Calculated properties

crystal  symmetry  case  theory  remark  result  observed
BaNiZnF6  P312, trigonal  -  HSE06  -  lowest q = 0 optical phonon frequency ν_opt (minus sign if imaginary) 82.32 cm-1  -
β-NaFeO2-type magnesium silicon nitride  -  +1.5% (100) biaxial strain  LDA  -  strain energy 4.855 meV/atom; direction-averaged in-plane stress σip (positive for tension) 5.318 GPa  -
Ti4AlN2S  P-6m2, hexagonal  -  HSE12s  -  calculated bandgap energy 0.00 eV  -
SnCdSeTe  P4mm, tetragonal  -  HSE06  -  average volume per atom 28.3 Å^3/atom  -
KAgO2  C2/m, monoclinic  -  MS-PBEl  -  electron effective mass m* 0.92 mₑ  -
WNi3  Pm-3n, cubic  -  HSE06  -  Poisson's ratio (Hill) 0.369  -
CaY2S3O  Cm, monoclinic  -  r2SCAN+D3(BJ)-ATM  -  average high-frequency dielectric constant 4.721; isotropically averaged refractive index n(λ → ∞) 2.173  -
HgZnSi2P4  I-4, tetragonal  -  DD-r2SCANH+SOC  -  calculated bandgap energy 2.22 eV  -
Rb4SeTe  R-3m, rhombohedral  -1.2% (11-20) biaxial strain  evGW0@r2SCAN  -  calculated bandgap energy 3.63 eV  -
SnGeO4  Cmmm  +1.5% biaxial strain in the (001) plane  r2SCAN  -  longest Ge–neighbour distance in the first coordination sphere 1.938 Å; lattice strain perpendicular to the (001) planes -0.962 %  -
Ca3MgO4  Cmmm, orthorhombic  +1.6% uniaxial deformation along [001], cell otherwise fixed  r2SCAN+D3(BJ)  -  static k value 18.5  Ca3MgO4 (alloy, Fm-3m): static permittivity = 10 (film, 15 nm, capacitance-voltage)
MnIr2  Cmmm, orthorhombic  +3.6% uniaxial deformation along [010], cell otherwise fixed  r2SCAN  -  lowest q = 0 optical phonon frequency ν_opt (minus sign if imaginary) 92.46 cm-1  -
Li2MgSiSe3S  P1, triclinic  -  HSE06  -  enthalpy of formation -1.15 eV per atom  -
SrAg5  F-43m, cubic  using the CaAg5 cell parameters  vdW-DF  -  calculated bandgap energy 0.00 eV  -
Y6InSnC2  Fm-3m, cubic  -  PBEsol  without LO-TO splitting  top zone-centre optical mode 488 cm-1  -
strontium selenate  I41/a, tetragonal  -  r2SCAN  without LO-TO splitting  top zone-centre optical mode 872 cm-1  -
ZrNbC2  R-3m, rhombohedral  -  r2SCAN-L  -  near-Fermi-level density of states (DOS, window half-width ≈ 0.2 eV) 0.326 states/eV per atom; ⟨vF⟩ 6.211 10⁵ m/s  -
La2Ga2O2Se3S  Pmc21, orthorhombic  -  r2SCAN+D3(BJ)  -  average volume per atom 19.7 Å^3/atom  -
Y3CuZn2Al3  P-62m, hexagonal  -  r2SCAN  -  near-Fermi-level density of states (DOS, window half-width ≈ 0.2 eV) 0.485 states/eV per atom  -
Ag2Ir5  I4/mmm, tetragonal  -  vdW-DF2  -  near-Fermi-level density of states (DOS, window half-width ≈ 0.2 eV) 0.828 states/eV per atom  -
Ir2NiAu2  R-3m, rhombohedral  -  HSE06  -  enthalpy of formation 0.16 eV per atom  -
CoN  F-43m  at 3 GPa  r2SCAN  -  average volume per atom 9.3 Å^3/atom  -
Mg2Zn3HgO6  C2, monoclinic  -  MACE-MPA-0 (machine-learned potential)  doubtful: the cell and its end members may not have kept one structure  enthalpy of mixing ΔH_mix from the C2/m end members Mg5HgO6 and Zn5HgO6 1.017 meV/atom  -
CaAgMgSi2  I-4m2, tetragonal  -  rev-vdW-DF2  -  average volume per atom 19.7 Å^3/atom  -
chalcopyrite beryllium silicon nitride  -  -  MS-B86bl  -  enthalpy of formation -1.15 eV per atom  -
RbAgO2  Pmmm, orthorhombic  -  HSE06  -  calculated minimum direct band gap 2.855 eV  -
SrCu3O4  P4/mmm, tetragonal  -  PBEsol  -  near-Fermi-level density of states (DOS, window half-width ≈ 0.4 eV) 0.338 states/eV per atom; spin polarisation in the vicinity of the Fermi level 16.59 %; Voigt–Reuss–Hill shear modulus 40.21 GPa; Young's modulus E in the Hill approximation 105.6 GPa; single-crystal elastic constant C11 308.2 GPa; single-crystal elastic constant C12 146.1 GPa  -
W2Nb  Cmcm, orthorhombic  +2.4% (100) biaxial strain  r2SCAN  -  a 3.148 Å; cell length b 13.97 Å; unit-cell edge length c 4.643 Å; mass per unit volume 14.98 g/cc; average distance from each atom to its closest neighbor 2.760 Å; d_min(Nb–first shell) 2.805 Å  -
TiV2Mo  Fm-3m, cubic  -  r2SCAN  -  near-Fermi-level density of states (DOS, window half-width ≈ 0.2 eV) 1.716 states/eV per atom; ⟨vF⟩ 3.630 10⁵ m/s; Drude plasma energy ħω_p averaged over directions 7.220 eV; (ρλ)_avg over directions 4.000 10⁻¹⁶ Ω m²  -
TiSiC2  P-4m2, tetragonal  uniaxial strain ε = -1% along [001]  HSE06  -  calculated minimum direct band gap 1.113 eV  -
BaPbWO6  P312, trigonal  pressure: 2 GPa  r2SCAN  -  static k value 24.0  -
CaZnGe  P63/mmc, hexagonal  -  HSE06  -  lowest q = 0 optical phonon frequency ν_opt (minus sign if imaginary) 62.10 cm-1  -